DFT results

DFT (PBEsol) predicts that PbSO3 in P21/m (-1% uniaxial strain along [001]) has a mean atomic volume of 14.4 Å3/atom. In experiments on unstrained PbSO3 (P21/m), the volume is 14.77 Å³/atom (diffraction). MACE-MPA-0 (machine-learned potential) predicts that Al6VZr in P4/mmm (remark: without LO-TO splitting) has a maximum zone-center phonon frequency (no LO-TO splitting) of 344 1/cm. r2SCAN+rVV10 predicts that MoNTa in P4/nmm has a mean atomic volume of 12.3 Å3/atom. Measurements on it find a volume of 12.34 Å³/atom (diffraction). DFT (PBE) predicts that AlIn2N3 in P-3m1 has an electron band mass of 0.14 m_e. DFT (PBE) predicts that ordered Sn0.375Si0.125Ge0.5 in P-43m has a unit cell dimension a of 6.052 Å, a D_calc of 5.056 g/cm^3, a mean nearest-neighbor separation of 2.555 Å, a min. Si–1NN distance of 2.488 Å and a longest center-to-vertex distance in the Si coordination polyhedron of 2.488 Å. HSE06@PBE predicts that trigonal GeSb4Te7 (+2% (0001) biaxial strain, out-of-plane dimension fixed) (remark: doubtful: the step to a band edge, which was taken from another method's bands, may not hold here) has a computed energy band gap of 0.31 eV. Measurements on GeSb4Te7 (amorphous) find an optical gap of 0.5 eV (film, optical transmission). SCAN gives 2H-AlCuO2 in P6_3/mmc (-1% (0001) biaxial strain) a computed energy band gap of 2.27 eV. DFT (r2SCAN) predicts that CsMnSb in P4/nmm has a mean atomic volume of 34.5 Å3/atom. HSE06@PBE predicts that ClFNa2 in R-3m has a computed energy band gap of 5.63 eV. rigid-ion Morse (force field) predicts that Mg4TiSnO8 in F-43m has a shear modulus (VRH average) of 61.29 GPa, an E_Hill of 161.9 GPa, a second-order elastic constant C11 of 197.7 GPa, a second-order elastic constant C12 of 127.4 GPa, a second-order elastic constant C44 of 88.90 GPa and a polycrystalline Poisson's ratio ν (Hill average) of 0.321. WC predicts that Ag6BiSbSe6 in R3 (sheared by +4.5% between the [11-20] and [1-100] axes) has a computed energy band gap of 0.68 eV. hybrid DFT (HSE06) gives MgZnO2 in Pmc21 (+2% uniaxial strain along [100]) a computed minimum direct band gap of 3.818 eV. As measured, MgZnO2 (alloy, P63mc) has a band gap of 4.5 eV (film). DFT (PBEsol) predicts that CoCu in Pmmn has a net magnetic moment μ of 0.76 Bohr magnetons per atom. GW (G0W0 from PBE) predicts that ordered AlP0.5As0.5 in R3m (under uniaxial strain of -0.5% in the [1-100] direction) has a computed minimum direct band gap of 2.944 eV. DFT (LDA) gives O6Pb2SnZr in Amm2 (-1% (100) biaxial strain) (remark: doubtful) an orientationally averaged effective hole mass (harmonic average) of 0.645 m_e. MS2 predicts that MnP-type PtGe in Pnma has an electronic density of states near the Fermi level (within about 0.2 eV) of 0.262 states/eV per atom. PET-OMAD-S+D3(BJ) (machine-learned potential) predicts that AsGaIn2Sb2 in Imm2 (uniaxial ε_[010] = +2.25%, ε⊥ = 0) has an E_strained − E_unstrained of 4.023 meV atom⁻¹ and a tension-positive uniaxial stress of 1.924 GPa. DFT (PBEsol) predicts that B2Ga4N3P3 in P3m1 has an electronic density of states near the Fermi level (within about 0.4 eV) of 0.153 states/eV per atom. PBE+D3(BJ) gives PtS4Zr in P2/m (-3% (100) biaxial strain) (remark: doubtful) an electron band mass of 0.65 m_e. DFT (PBEsol) gives Mg4SnSiO8 in C2/m a mean first-shell distance at the Mg site of 2.040 Å. DFT (PBEsol) predicts that Nb2ReTi in P2/m (+2.4% (001) biaxial strain, out-of-plane dimension fixed) has a min. optical phonon freq. at Γ (imag. as negative) of 138.5 1/cm. PET-MAD-S 1.6 (machine-learned potential) gives ordered In0.75Ga1.25NAs in P3m1 (under uniaxial strain of +1.5% in the [1-100] direction) a mean atomic volume of 18.4 Å3/atom. HSE06@PBE predicts that wurtzite ZnTe in P63mc has a computed energy band gap of 2.24 eV. When ZnTe (P63mc) is measured, the band gap is 2.3 eV (nanostructure, micro-photoluminescence of single nanowires at room temperature). DFT (PBEsol) gives Pb2ZrTiO6 in Pmm2 (remark: doubtful) an electron band mass of 1.01 m_e. DFT (PBE) predicts that 3C-CSi in F-43m has a total energy with respect to the R3m structure of 0.37 meV atom⁻¹. DFT (PBEsol) predicts that NbV in Cmmm (-1.2% biaxial strain in the (010) plane) has an electronic density of states near the Fermi level (within about 0.2 eV) of 1.466 states/eV per atom, a Fermi-surface average of vF of 4.289 10⁵ m/s and an average of the two in-plane principal stresses (tension taken as positive) of -2.765 GPa. DFT (PBEsol) gives ordered Hf0.5Zr0.5N in P-6m2 a mean atomic volume of 11.6 Å3/atom. DFT (LDA) gives P2PbSi in P3m1 (at p = 2 GPa) a min. optical phonon freq. at Γ (imag. as negative) of 47.49 1/cm. DFT (PBE) gives ordered Ca0.5Sr0.5TiO3 in Amm2 an electron band mass of 0.65 m_e. DFT (PBEsol) predicts that Ga3PAs2 in I-4m2 has a min. optical phonon freq. at Γ (imag. as negative) of 71.32 1/cm. rigid-ion Morse (force field) predicts that O3SnSr in P4/mbm (+1.6% (001) biaxial strain, out-of-plane dimension fixed) has an E_strained − E_unstrained of 6.844 meV atom⁻¹ and an average of the two in-plane principal stresses (tension taken as positive) of 4.906 GPa. PBE0 gives monoclinic HfO2 in P21/c (-0.5% biaxial strain in the (100) plane) a computed minimum direct band gap of 6.351 eV. Experiment gives unstrained HfO2 (monoclinic, P21/c) a smallest direct gap of 5.61 eV (powder, 300 K, diffuse reflectance).